DFT results

LDA predicts that Ag₃PSe₄(100) [Pmn2₁] (15.7 Å thin film) (remark: doubtful: it includes the strain energy of another functional's geometry) has a surface formation energy of 0.43 J/m². PBEsol gives AlGaMgS₂Se₂ [C2] a static k value of 8.6. optPBE-vdW predicts that Bi substituting for Te (BiTe) in ordered Cd₀.₇₅Hg₀.₂₅Te [I-42m] (1 out of 16) has a calculated energy of the lowest unoccupied state relative to the highest occupied state of 0.000 eV. HSE06 gives PbSe(10-10) [P6₃/mmc] (7.3 Å thin film) a calculated E_g of 1.07 eV. In experiments on bulk PbSe (phase not stated), the band gap is 0.26 eV (direct, at L point). HSEsol predicts that Au substituting for Al (AuAl) (next to 8 Al and 4 Ti) in HfGa2-type Al₂Ti (1 out of 16) has a mean density of states in a window of roughly ±0.4 eV centred on E_F of 0.329 states/eV per atom. HSE06 gives Ag substituting for Pd (AgPd) (next to 8 Au and 4 Pd) in Au₄BiPd₃ [I4/mmm] (1 out of 15) a substitution energy E_sub of 0.11 eV. MS-PBEl gives AlHfNZr₂ [Cmcm] a mean density of states in a window of roughly ±0.4 eV centred on E_F of 0.549 states/eV per atom and a formation energy referenced to the Cmcm phases of Hf₃AlN and Zr₃AlN of 2.855 meV atom⁻¹. r2SCAN+D3(BJ) gives AlN₃Sc₂ [P2₁/m] (remark: doubtful) a CBM effective mass of 0.33 mₑ. LDA predicts that CdHg₄MgSe₄Te₆Zn₄ [P1] has a formation energy of -0.32 eV per atom. LDA predicts that the (100) surface of Mo2RuTe4 [P-1] (13.8 Å film) has a conduction band minimum below the vacuum level of 4.59 eV. HSEsol predicts that Se₃Ti₂(10-11) [R-3c] (7.8 Å thin film) has a calculated E_g of 0.57 eV. OFR2 predicts that a neutral Sb vacancy (8-fold site) in SrZnSb2 [P4/nmm] (32-atom cell) has a mean density of states in a window of roughly ±0.4 eV centred on E_F of 0.257 states/eV per atom. SevenNet-l3i5+D3(BJ) (machine-learned potential) predicts that Ga2AlTe3 [C2/m] has a shear modulus (VRH average) of 10.75 GPa, a modulus of elasticity (Hill average) of 27.67 GPa and a Voigt-Reuss-Hill Poisson ratio ν_VRH of 0.287. r2SCAN gives AlAs₂Ga₄P₃ [F222] a cell volume per atom of 21.2 A^3/atom. HISS gives a neutral Nb vacancy (site 2 of 3) in Ta5Nb3C2N2 [P3m1] (48-atom cell) a mean density of states in a window of roughly ±0.4 eV centred on E_F of 0.311 states/eV per atom. PBEsol predicts that Cu substituting for Co (CuCo) in CCoPtY₂ [P4/mmm] (1 out of 6) has a substitution energy E_sub of 0.81 eV. r2SCAN gives a neutral Ag vacancy (VAg) (site 2 of 2) in Ag₂AlMnS₄ [I-4] (32-site supercell, all Δμ = 0 relative to the elemental phases) a formation energy of 1.31 eV. MACE-MPA-0 (machine-learned potential) gives beta-Y2Si2O7 [C2/m] a cell volume per atom of 13.5 A^3/atom. In the lab, it shows a volume of 12.92 Å³/atom (280 K, diffraction). HSE06 predicts that Ca substituting for Sr (CaSr) in NNi₂Si₂Sr [I4/mmm] (1 out of 5) has a mean density of states in a window of roughly ±0.4 eV centred on E_F of 0.252 states/eV per atom. r2SCAN+D3(BJ)-ATM predicts that the (100) surface of Pd6CuAl2 [Fmmm] (8.0 Å film) has a surface formation energy of 1.88 J/m². MACE-MPA-0+D3(BJ) (machine-learned potential) gives C₆FeN₆Sn₂ [P-3] (remark: doubtful: it relaxed to a cell whose proportions differ from the given one's by over 8%) a cell volume per atom of 16.0 A^3/atom. PBEsol+D3 gives Sr substituting for Ba (SrBa) in BaLa₂O₅Zn [I4/mcm] (1 out of 4) (remark: doubtful: it includes the strain energy of another functional's geometry) a substitution energy E_sub of 0.27 eV. PBEsol gives quaternary Heusler CoCrFeGe(110) (8.0 Å thin film) (remark: doubtful) a calculated E_g of 0.00 eV. GAM predicts that Ca6Sc2N2BiSb3 [C2] has a formation energy of -0.67 eV per atom. HISS+SOC gives a film with its surfaces parallel to the (10-10) planes of Cu₂RhSc₃ (parent-cubic {211} orientation, with a thickness of about 8 Å) a calculated E_g of 0.00 eV. r2SCAN predicts that a film with its surfaces parallel to the (010) planes of Ni₅Ti (≈10-Å-thick layer) has a mean density of states in a window of roughly ±0.2 eV centred on E_F of 1.071 states/eV per atom. HSE06 gives a neutral Si vacancy (VSi) in Cu₃La₂Si [P6₃/mmc] (36-site supercell, all Δμ = 0 relative to the elemental phases) (remark: doubtful: it includes the strain energy of another functional's geometry) a formation energy of 2.75 eV. LDA (VWN) predicts that neutral antisite Mg on the Ga sublattice (MgGa) in GaMgS₄Y [Imma] (28-atom simulation cell) (remark: doubtful) has a net magnetic moment of the simulation cell (spin only) of 0.000 μB and a largest atomic spin magnetic moment of 0.000 μB. r2SCAN predicts that neutral H in an interstitial position (Hᵢ) in Ag₇Ca₃Pd₂ [C2/m] (36-site supercell, all Δμ = 0 relative to the elemental phases) has a formation energy of -0.08 eV. PBEsol gives the neutral Ni self-interstitial (Niᵢ) in Cr₂NiS₄ [Fd-3m] (28-atom simulation cell) (remark: doubtful) a greatest distance moved by any host atom of 0.372 Å. r2SCAN predicts that Ba₄Ca₅Sr₄(101) [I4/m] (11.0 Å thin film) has a calculated E_g of 0.00 eV. HSE06 gives Sb substituting for Ge (SbGe) (site 2 of 6) in ordered Sn₀.₃Ge₀.₆Si₀.₁ [Cm] (1 out of 18) a mean density of states in a window of roughly ±0.4 eV centred on E_F of 0.162 states/eV per atom.